Task: estimate the DFT (PBEsol) result for Ba₃Cs₄Na₅ [Amm2].
Answer: calculated band gap 0.00 eV

Task: estimate the DFT (PBEsol) result for AlAs₂Ga [P3m1].
Answer: lattice parameter a 4.000 Å, cell length c 6.586 Å, D_calc 4.486 g/cm^3, average nearest-neighbor distance ⟨dNN⟩ 2.453 Å and Ga–neighbour distance averaged over the 4 closest atoms 2.457 Å

Q: What does DFT (PBEsol) give for the (010) surface of InAlGa2S6 [Cm] (7.4 Å film)?
A: The valence band maximum below the vacuum level is 5.38 eV.

Q: What does DFT (LDA) give for a sheet of α-GeSe [Pnma] (4 layers)?
A: The reciprocal of the direction-averaged inverse hole effective mass is 0.318 m₀.

Task: estimate the DFT (PBE) result for the (10-10) face of C₃Hf₂Zr [P-3m1] (5.7 Å film).
Answer: average nearest-neighbor distance ⟨dNN⟩ 2.142 Å, film thickness (nucleus to nucleus) 4.346 Å and shortest nearest-neighbor distance 2.128 Å

Task: estimate the DFT (LDA) result for FeCoNi [I4mm].
Answer: DOS within ~0.2 eV of EF 1.221 states/eV per atom, Fermi velocity averaged over the Fermi surface 2.469 10⁵ m/s, spin polarization near EF -66.87 % and highest spin magnetic moment among all atomic sites 2.481 μ_B

Task: estimate the optB86b-vdW result for the (10-10) face of MoN₂Ta [P-3m1] (9.9 Å film) (remark: doubtful: it includes the strain energy of another functional's geometry).
Answer: surface energy 2.47 J/m²

Task: estimate the PET-OMAD-S (machine-learned potential) result for GeN₈Si₄Zr [F-43m].
Answer: shear modulus (VRH average) 117.9 GPa, VRH Young's modulus 307.4 GPa, highest zone-center phonon frequency of the computed cell 1021 cm⁻¹, mixing energy relative to GeSi₂N₄ and ZrSi₂N₄ in the Fd-3m structure 21.95 meV/atom, Poisson's ratio (Voigt–Reuss–Hill average) 0.304 and speed of sound (longitudinal, polycrystalline) 9.271 km s⁻¹

Task: estimate the MACE-MPA-0+D3(BJ) (machine-learned potential) result for the (11-20) surface of Al2NP [P3m1] (3.5 Å film).
Answer: surface energy 0.95 J/m²

Q: What does PW91 give for neutral V_Cd (next to 1 S and 3 Se) in Cd₂Hg₂S₃Se [R3m] (32-atom cell)?
A: The calculated E_LUMO − E_HOMO is 0.000 eV.

Q: What does PBE+D3(BJ) give for MoTe₂ (molybdenum(IV) telluride) [P2₁/m]?
A: The ΔEf is -0.25 eV per atom.
In the lab, MoTe2 (P21/m) shows a formation enthalpy of -84 kJ/mol (powder, 298.15 K, quoted from O'Hare and Hope).

Q: What does DFT (LDA) give for Ni3Sn4 [C2/m]?
A: The lattice parameter a is 12.02 Å, the lattice constant b is 3.993 Å, the cell length c is 5.142 Å, the D_calc is 9.079 g/cm^3, the average nearest-neighbor distance ⟨dNN⟩ is 2.548 Å and the β (conventional cell) is 105.2 °.
In the lab, it shows a = 12.214, b = 4.06, c = 5.219 Å (diffraction, on the paper's own axes) and a density of 8.65 g/cm³ (298 K).

Task: estimate the LDA+U result for In_Co in calcite-type cobaltous carbonate (1 in 8) (remark: not the ground state).
Answer: total spin magnetic moment of the cell 20 μ_B and highest spin magnetic moment among all atomic sites 2.580 μ_B

Task: estimate the WC result for HfSiTa [Fmmm].
Answer: DOS within ~0.2 eV of EF 0.564 states/eV per atom

Q: What does DFT (PBEsol) give for Ti_Hf (4-fold site) in Ge₂Hf₃ [P4/mbm] (1 in 18)?
A: The lattice parameter a is 7.065 Å, the cell length c is 3.665 Å, the average distance from the dopant site to its 4 nearest neighbors is 2.735 Å and the per-atom volume change ΔV/V0 is -0.674 %.

Q: What does DFT (LDA) give for the (11-20) face of Si₃Sn [P3m1] (4.1 Å film, hydrogen-capped)?
A: The valence band maximum below the vacuum level is 5.61 eV.

Task: estimate the DFT (PBE) result for Al5P4As [I-4].
Answer: lattice parameter a 8.782 Å, cell length c 5.555 Å, D_calc 2.587 g/cm^3, average nearest-neighbor distance ⟨dNN⟩ 2.395 Å and shortest nearest-neighbor distance 2.387 Å

Q: What does LAK give for PtPdSi [C2/m]?
A: The DOS within ~0.4 eV of EF is 0.317 states/eV per atom.

Task: estimate the MACE-MPA-0 (machine-learned potential) result for AgCu₃Ni₂ [Amm2].
Answer: shear modulus (VRH average) 54.77 GPa, VRH Young's modulus 145.1 GPa, highest zone-center phonon frequency of the computed cell 232.1 cm⁻¹, mixing energy relative to NiCu₂ and NiAg₂ in the I4/mmm structure 41.27 meV/atom, Poisson's ratio (Voigt–Reuss–Hill average) 0.325 and speed of sound (longitudinal, polycrystalline) 4.807 km s⁻¹

Q: What does HSE06@PBE give for the (100) face of polar orthorhombic hafnium(IV) oxide [Pca2₁] (5.2 Å film)?
A: The calculated band gap is 5.94 eV.
In experiments on HfO2 (phase not stated), the band gap is 5.6 eV (approximate, gate dielectric).

Q: What does HSE06@PBE give for ClPZr [P3m1]?
A: The calculated band gap is 2.51 eV.

Task: estimate the PBEsol+D3(BJ)+SOC result for neutral Alᵢ in Al₃As₂P [Imm2] (30-atom cell).
Answer: calculated E_LUMO − E_HOMO 0.000 eV

Q: What does DFT (PBEsol) give for Co_Fe in full-Heusler AlFe₂Ta [Fm-3m] (1 in 16)?
A: The energy of substitution is 0.16 eV.

Task: estimate the vdW-DF-C09 result for InO₃Sc [C2/m] (remark: doubtful: it includes the strain energy of another functional's geometry).
Answer: ΔEf -2.74 eV per atom

Task: estimate the DFT (r2SCAN) result for the (110) face of InN₃ScY [I4mm] (4.7 Å film).
Answer: EA 2.72 eV

Q: What does DFT (LDA) give for the (001) face of Ag₄O₄W [I4/mmm] (4.8 Å film)?
A: The EA is 4.17 eV.

Task: estimate the DFT (PBEsol) result for the (010) face of Ca₃O₄Sr [C2/m] (5.2 Å film).
Answer: EA 1.79 eV

Task: estimate the MACE-MPA-0 (machine-learned potential) result for neutral In_Al (site 1 of 3) in Al₃In₂Sb₅ [P1] (30-atom cell, from the pure elements).
Answer: E_f 0.06 eV

Q: What does DFT (LDA) give for the (110) face of MnS (manganous sulfide) [Fm-3m] (8.5 Å film)?
A: The average nearest-neighbor distance ⟨dNN⟩ is 2.335 Å, the film thickness (nucleus to nucleus) is 6.878 Å and the shortest nearest-neighbor distance is 2.304 Å.

Task: estimate the revPBE result for AlGa₃In₂N₆ [P3m1].
Answer: calculated largest spacing between adjacent energy levels near the Fermi level 0.758 eV and calculated E_LUMO − E_HOMO 0.758 eV

Task: estimate the DFT (r2SCAN) result for neutral Oᵢ in O₈ScTa₂Y [P2] (24-atom cell).
Answer: largest host-atom relaxation distance 0.947 Å

Task: estimate the DFT (PBE) result for neutral Cuᵢ in AgFeMo₂O₈ [P2] (24-atom cell) (remark: not the ground state).
Answer: calculated largest spacing between adjacent energy levels near the Fermi level 0.245 eV and calculated E_LUMO − E_HOMO 0.000 eV